MgB2C2 (space group Pbcn) | r2SCAN | magnetic moment per atom: 0.00 Bohr magnetons per atom
orthorhombic Ta2NaKO5F2 (space group Ima2) | r2SCAN | calculated band gap: 3.61 eV
hexagonal SnCuLa3S7 (space group P63) | r2SCAN, of the electrons alone, at long wavelengths | index of refraction (n): 2.606 | birefringence: 0.052
orthorhombic Zn2NiLi6Ge3 (space group Imm2) | r2SCAN | crystal density: 4.64 g/cm3 | energy relative to competing phases: 18 meV/atom | energy of cohesion: 2.76 eV/atom | density of states at the Fermi energy: 0.24 per eV per atom
orthorhombic Sn2CuLa (space group Cmcm) | r2SCAN | ΔEf: -0.60 eV/atom
tetragonal In3TlSr (space group I-4m2) | r2SCAN | volume: 30.1 Å3/atom
monoclinic Ta2O3BrCl3 (space group C2/m) | r2SCAN, of the electrons alone | birefringence: 0.205 | index of refraction (n): 1.955
rhombohedral ordered Cs1.5Na0.5O (space group R-3m) | r2SCAN+rVV10 with independent particles and r2SCAN+rVV10's gap | independent-particle electronic dielectric constant: 4.31 | variation of the optical absorption onset with polarisation: 0.07 eV
hexagonal Ni3Nb (space group P63/mmc) | PBEsol | volume: 11.9 Å3/atom; vs observed: Ni3Nb (Pmmn): volume = 12.44 Å³/atom (diffraction)
tetragonal Fe2LaP2 (space group I4/mmm) | PBE | volume: 15.9 Å3/atom
1T-hafnium(IV) sulfide, start: r²SCAN | GW (G0W0@r2SCAN) | calculated band gap: 2.19 eV; vs observed: band gap = 2.06 eV (20 K, transmittance and thermoreflectance)
hexagonal AuScGe (space group P-6m2) | BEEF-vdW | ΔEf: -0.62 eV/atom